DFT results

When Pt2Sn3 (P63/mmc) is measured, the volume is 21.08 Å³/atom (diffraction). We ran GGA-PBEsol on Pt2Sn3 (R-3c) and found that its volume per atom is 23 Å3/atom.
Experimentally, C16H30Si2 (P-1) at ambient pressure has a volume of 9.78 Å³/atom (178 K, diffraction). We ran rVV10 on C16H30Si2 (P-1) (at 1.5 GPa) (remark: doubtful: the cell isn't fully relaxed) and found that its volume per atom is 8 Å3/atom.
When Mg2Ni2Si3 (C2/m) is calculated with r²SCAN, the volume per atom is 14 Å3/atom.
We ran r²SCAN on RuNi2Al3 (P-3m1) (+0.75% biaxial strain in the (11-20) plane) and found that its volume per atom is 12 Å3/atom.
We ran HSE06+D3(BJ) on C4Te6 (P21/c) (at 4 GPa) and found that its volume per atom is 21 Å3/atom.
When WMo2S2Te4 (P3m1) (-1% uniaxial strain along [11-20]) is calculated with vdW-DF2, the volume per atom is 26 Å3/atom.
When Pd3Al (I4/mmm) is calculated with MEAM (force field), the volume per atom is 14 Å3/atom.
We ran SevenNet-0 (machine-learned potential) on TiMoTaO6 (P-31c) (-1.5% uniaxial strain along [11-20]) and found that its volume per atom is 12 Å3/atom.
We ran HSE06 on In2Ga3P5 (Imm2) (-1.6% biaxial strain in the (100) plane) and found that its volume per atom is 22 Å3/atom.
We ran WC on Pb2CdH6 (I4/mmm) and found that its volume per atom is 12 Å3/atom.
When NbPt4Se8Te2 (P3m1) (at 1 GPa) is calculated with HSE06+D3(BJ), the volume per atom is 20 Å3/atom.
We ran r²SCAN on LiScPdGe (P-43m) (-1.5% biaxial strain in the (111) plane) and found that its volume per atom is 16 Å3/atom.